First-principles data

ordered ZnTe₀.₅Se₀.₅ in I4̄2d, No. 122 by phonons at Γ and the response to a field (r2SCAN) => static permittivity, as AMSET was given it 10.2, polar phonon's effective energy 28 meV
Ca3Al2P4 in C2/c by HSE06 with spin-orbit coupling where it matters, at 300 K => density-of-states mass of the holes in HSE06 0.49 mₑ
Sn₂CdBeSb₄ in I4̄2m, No. 121, (103) surface plane by r2SCAN+rVV10 => surface energy 0.7 J/m2
Dy3Ni6Ga2 in Im-3m by r2SCAN+rVV10 => redness a* less yellowness b* -14.6
Cu₂BaSe₂ in Pnma, No. 62 by HSE06+D3 => theoretical least direct gap 1.72 eV, density 6.81 g/cm³, energy above competing phases -51 meV/atom; vs observed: band gap = 1.8 eV (powder, 295 K, diffuse reflectance)
Sc5ZrN6 in C2/m, (10-1) surface by r2SCAN => surface energy 1.4 J/m2
In₂SrAs₂ in P6₃/mmc, No. 194, (202̄1) surface plane by r2SCAN => surface energy 0.7 J/m2
NaMgVO4 in Cmcm by r2SCAN+U => volume 12 Å³/atom
PtMg₂O₄ in Imma, No. 74 by the Bethe-Salpeter equation (on r2SCAN's bands) => binding energy of the lowest singlet exciton by the Bethe-Salpeter equation 0.845 eV, height of the lowest singlet exciton above the lowest triplet 463.8 meV, separation of the lowest singlet from the first that isn't dark 671 meV
Mg₃Se₂S in Cc, No. 9 by HSE06 => theoretical band gap 3.9 eV
SnCu₂Tl₂Te₄ in Ibam, No. 72, (123) surface plane by r2SCAN+rVV10 => surface energy 0.4 J/m2
InGe₂Te₃ in Immm, No. 71, (103) surface plane by r2SCAN+rVV10 => surface energy 0.3 J/m2